Computed values

Q: What does DFT-PBEsol give for shandite-type Ni3In2Se2 (under biaxial strain of -2.25% in the (11-20) plane)?
A: The volume is 16 Å³ per atom.

Task: estimate the r2SCAN+rVV10 result for WMoIrCo in Pmmm, #47.
Answer: volume 14 Å³ per atom

Task: estimate the PET-MAD-S 1.6 (machine-learned potential) result for Te3SeO8 in C2 (at 8 GPa).
Answer: volume 13 Å³ per atom
In experiments on Te3SeO8 (P-1) at ambient pressure, the volume is 14.64 Å³/atom (diffraction).

Task: estimate the DFT-r2SCAN result for ZrAg5 in P4/mmm, #123.
Answer: volume 18 Å³ per atom